Simulation summary

| Crystal | Space group | Case | Method | Remark | Result | experiment |
|---|---|---|---|---|---|---|
| ilmenite-type CaO3Pb | R-3, #148 | - | PBE0 | - | lowest Γ-point phonon frequency excluding acoustic modes (imaginary reported as negative) 104.7 cm^-1 | - |
| FeHf2Mn3 | R-3m, #166 | under uniaxial strain of +2% in the [0001] direction, other dimensions fixed | PBEsol+DMFT | - | largest lasting magnetic moment of any d shell in the paramagnetic regime 0.822 μ_B; largest instantaneous d-shell magnetic moment 2.183 μ_B; m*/m_band 1.852 | - |
| MnNi5 | Cmmm, #65 | - | r2SCAN+rVV10 | - | net spin moment 1.17 μ_B/atom | - |
| NaLuAs2O7 | C2 | on the lattice of NaScAs2O7 | DFT (PBEsol) | without LO-TO splitting | highest-frequency Γ mode without LO–TO splitting 917 cm^-1 | - |
| B2Cr2In | Cmmm, #65 | - | HSE06 hybrid DFT | - | D(E) averaged from about 0.2 eV below to about 0.2 eV above E_F 0.497 states/eV per atom; isotropic shear modulus μ (Hill approximation) 90.20 GPa; VRH Young's modulus 236.6 GPa; ν_H 0.312; polycrystalline longitudinal sound velocity 6.588 km/s; isotropic aggregate V_S 3.446 km/s | - |
| RuZn2Zr | P4/mmm, #123 | with the lattice vectors of ZrRuAu2 | r2SCAN+SOC | - | D(E) averaged from about 0.2 eV below to about 0.2 eV above E_F 0.655 states/eV per atom | - |
| AlInLi2S3Se | P1, #1 | ε_biax = +0.8% in the (001) plane | BEEF-vdW | - | calculated band gap 2.63 eV | - |
| AlGa3Se6 | Cm, #8 | - | r2SCAN meta-GGA | - | enthalpy of formation -0.77 eV atom⁻¹ | - |
| Mg4ScSr | F-43m, #216 | +0.8% uniaxial deformation along [110] | r2SCAN meta-GGA | - | lowest Γ-point phonon frequency excluding acoustic modes (imaginary reported as negative) 116.7 cm^-1 | - |
| BeCd4S2Se3 | Imm2 | - | DFT (PBEsol) | doubtful | orientationally averaged electronic relative permittivity ε_r,∞ 7.080; directionally averaged long-wavelength refractive index 2.661 | - |
| AgRhSe2 | R-3m, #166 | - | DFT (PBEsol) | - | single-crystal elastic constant C13 75.82 GPa; single-crystal elastic constant C33 102.5 GPa; single-crystal elastic constant C44 7.54 GPa; ν_H 0.442; polycrystalline longitudinal sound velocity 3.524 km/s; isotropic aggregate V_S 1.134 km/s | - |
| GaIr2LaTi | I-4m2, #119 | - | PET-MAD-S 1.6 (machine-learned potential) | - | enthalpy of formation -0.86 eV atom⁻¹ | - |
| MoZr5 | C2/m, #12 | ε_biax = +2.4% in the (001) plane | WC | - | D(E) averaged from about 0.2 eV below to about 0.2 eV above E_F 1.403 states/eV per atom | - |
| BiS2SbTe | Cm, #8 | - | DFT-LDA | - | enthalpy of formation -0.30 eV atom⁻¹ | - |
| InGaPAs | P3m1 | +1.6% biaxial strain in the (10-10) plane | DFT (PBEsol) | - | strain energy per atom 4.614 meV/atom; avg. in-plane stress (+ = tension) 1.973 GPa | - |
| CZr2 | P-31m, #162 | - | r2SCAN meta-GGA | - | D_calc 6.323 g/cm³; mean distance to the closest neighbouring atom 2.322 Å; lattice parameter a 5.740 Å; unit cell dimension c 5.370 Å; average of the 6 shortest interatomic distances from the C site 2.330 Å | - |
| CaGe2YZn2 | P-3m1, #164 | with the lattice vectors of CaYCu2Ge2 | PET-OMat-S (machine-learned potential) | - | lowest Γ-point phonon frequency excluding acoustic modes (imaginary reported as negative) 48.14 cm^-1 | - |
| TaTiW2 | C2/m, #12 | - | r2SCAN+rVV10+SOC | - | enthalpy of formation -0.01 eV atom⁻¹ | - |
| Mo8Si3Ge | P422 | - | PET-MAD-S 1.6 (machine-learned potential) | - | isotropic shear modulus μ (Hill approximation) 116.6 GPa; VRH Young's modulus 294.6 GPa; Γ-point frequency of the computational cell's topmost phonon branch 455.6 cm^-1; alloy formation enthalpy from the I4/mcm parent compounds Mo2Si and Mo2Ge 1.403 meV/atom; ν_H 0.264; polycrystalline longitudinal sound velocity 6.426 km/s | - |
| NbZrCN | R3m | on the lattice of VZrCN | r2SCAN meta-GGA | - | D(E) averaged from about 0.2 eV below to about 0.2 eV above E_F 0.292 states/eV per atom; mean Fermi speed 7.524 10⁵ m/s | - |
| PdPtS2 | Pmmm, #47 | - | PET-OMat-S (machine-learned potential) | - | enthalpy of formation -0.42 eV atom⁻¹ | - |
| CaGaRh2Si | I4mm, #107 | - | DFT (PBEsol) | - | lowest Γ-point phonon frequency excluding acoustic modes (imaginary reported as negative) 152.7 cm^-1; phonon-limited basal-plane resistivity at room temperature 17.51 micro-ohm cm; phonon-limited resistivity along the c axis at room temperature 10.32 micro-ohm cm; electron-phonon coupling constant λ 0.258; mean free path of electrons at room temperature 10.40 nm | - |
| GeTe4Ti | P21212, #18 | - | HSE06 hybrid DFT | - | enthalpy of formation -0.28 eV atom⁻¹ | - |
| GeMnN2 | P63/mmc, #194 | - | DFT (PBEsol) | - | lowest Γ-point phonon frequency excluding acoustic modes (imaginary reported as negative) 62.71 cm^-1 | - |
| N2OTaY | Pmc21, #26 | - | r2SCAN meta-GGA | - | lowest Γ-point phonon frequency excluding acoustic modes (imaginary reported as negative) 90.94 cm^-1 | - |
| SrAg2Sn2 | I4/mmm | - | DFT (PBEsol) | - | D(E) averaged from about 0.2 eV below to about 0.2 eV above E_F 0.329 states/eV per atom; orientationally averaged unscreened plasma frequency 5.467 eV; basal-plane Drude plasma energy ħω_p 4.856 eV; free-carrier plasma energy in the c direction 6.519 eV; directionally averaged resistivity–mean free path product 15.92 10⁻¹⁶ Ω m²; basal-plane resistivity scaling figure of merit (ρ_0λ) 19.21 10⁻¹⁶ Ω m² | - |
| Ba3SrAu4Sn2 | C2 | - | SevenNet-l3i5 (machine-learned potential) | - | enthalpy of formation -0.74 eV atom⁻¹ | - |
| B2Ti2V | P4/mbm, #127 | - | r2SCAN+SOC | - | enthalpy of formation -0.68 eV atom⁻¹ | - |
| ScRuZn2 | I4/mmm | - | PET-OMAD-S (machine-learned potential) | - | enthalpy of formation -0.40 eV atom⁻¹ | - |
| Au2Ge2LaZn | P-3m1, #164 | - | DFT (PBEsol) | - | D(E) averaged from about 0.2 eV below to about 0.2 eV above E_F 0.408 states/eV per atom; orientationally averaged unscreened plasma frequency 4.513 eV; basal-plane Drude plasma energy ħω_p 4.366 eV; free-carrier plasma energy in the c direction 4.792 eV; directionally averaged resistivity–mean free path product 15.00 10⁻¹⁶ Ω m²; basal-plane resistivity scaling figure of merit (ρ_0λ) 16.88 10⁻¹⁶ Ω m² | - |
| HgI2-type Cl2Zn | - | - | PET-OMAD-S+D3(BJ) (machine-learned potential) | - | cell volume per atom 22.6 Å^3/atom | Cl2Zn (P21/c): volume 25.10 Å³/atom (diffraction) |
| AgLiO4Rb2Th | Cm, #8 | - | SG4 | - | isotropic shear modulus μ (Hill approximation) 21.82 GPa; VRH Young's modulus 57.03 GPa; Γ-point frequency of the computational cell's topmost phonon branch 602.8 cm^-1; ν_H 0.307; polycrystalline longitudinal sound velocity 3.568 km/s; isotropic aggregate V_S 1.883 km/s | - |